* Ga₂InN₃ (space group Cm, No. 8), -1% equibiaxial strain in (001): GFN1-xTB (tight binding) volume 14.1 Å³/atom
* Sn₂V (space group Fddd, No. 70), uniaxially strained by +0.8% along [010]: DFT-PBEsol volume 19.7 Å³/atom; vs experiment: unstrained Sn2V (Fddd): volume = 20.24 Å³/atom (diffraction)
* Ge2ZrHfO6 (space group Pmm2): MACE-MPA-0 (machine-learned potential) volume 14.4 Å³/atom
* AsS (space group P63mc): r2SCAN+D3(BJ) volume 24.3 Å³/atom; vs experiment: AsS (P21/c): volume = 24.96 Å³/atom (293 K, diffraction)
* Ruddlesden-Popper O₄Sr₂Ti, 5 GPa: PET-OMAD-S (machine-learned potential) volume 12.9 Å³/atom; vs experiment: O4Sr2Ti (I4/mmm) at ambient pressure: volume = 13.58 Å³/atom (diffraction)
* 2H-CuInO₂ (space group P6₃/mmc, No. 194): WC volume 13.6 Å³/atom; vs experiment: CuInO2 (R-3m): volume = 13.60 Å³/atom (diffraction)
* zinc-blende ClCu: SevenNet-0+D3(BJ) (machine-learned potential) volume 19.0 Å³/atom; vs experiment: volume = 19.90 Å³/atom (diffraction)
* KI (space group Cmcm): PET-MAD-S 1.6 (machine-learned potential) volume 41.5 Å³/atom; vs experiment: KI (Fm-3m): volume = 44.09 Å³/atom (diffraction)
* NbTi3Si4 (space group Pm): vdW-DF-cx volume 14.9 Å³/atom
* Ta4WMo3N8 (space group C2/m): DFT-PBEsol volume 10.2 Å³/atom
* Sc2SnSiO7 (space group Cm): rigid-ion Morse (force field) (remark: doubtful: it relaxed to a cell whose proportions differ from the given one's by over 8%) volume 13.5 Å³/atom
* AlGaN₄Sc₂ (space group P3m1, No. 156): DFT-PBEsol volume 12.5 Å³/atom
* Hf₂Se₈SiZr (space group Amm2, No. 38), 1 GPa: PBE+D3(BJ) volume 24.0 Å³/atom
* ordered NbAs₀.₂₅P₀.₇₅ (space group C2, No. 5), +0.8% equibiaxial strain in (001): DFT-r2SCAN volume 16.5 Å³/atom
* CaSn3Se2S2 (space group P4/mmm), +2% biaxial strain in the (001) plane: PET-OMAD-S (machine-learned potential) volume 25.7 Å³/atom
* Ca₂CuMgPd (space group Imm2, No. 44): DFT-PBE volume 23.2 Å³/atom
* ordered TiS₀.₂₅Se₁.₇₅ (space group P3m1, No. 156): r2SCAN+D3(BJ) volume 21.7 Å³/atom
* PPb₂S₆Sc (space group Fm3̄m, No. 225), 2 GPa: DFT-PBEsol volume 20.0 Å³/atom
* ordered CdSe₀.₂₅Te₀.₇₅ (space group R3m, No. 160): DFT-PBE volume 34.7 Å³/atom
* NbS₈TiW₂ (space group P3m1, No. 156): GFN1-xTB (tight binding) volume 16.7 Å³/atom
* RhRu₇ (space group Amm2, No. 38): GFN1-xTB (tight binding) volume 14.1 Å³/atom
* Co5Cu (space group P-6m2), +3% biaxial strain in the (0001) plane: SevenNet-0 (machine-learned potential) volume 11.4 Å³/atom
* CaCo₂O₅Sr (space group Pmmm, No. 47), -1.6% equibiaxial strain in (001): MACE-MPA-0 (machine-learned potential) volume 12.2 Å³/atom
* ordered Ge₂.₅Si₀.₅N₄ (space group Pm, No. 6): PET-OMat-S (machine-learned potential) volume 12.3 Å³/atom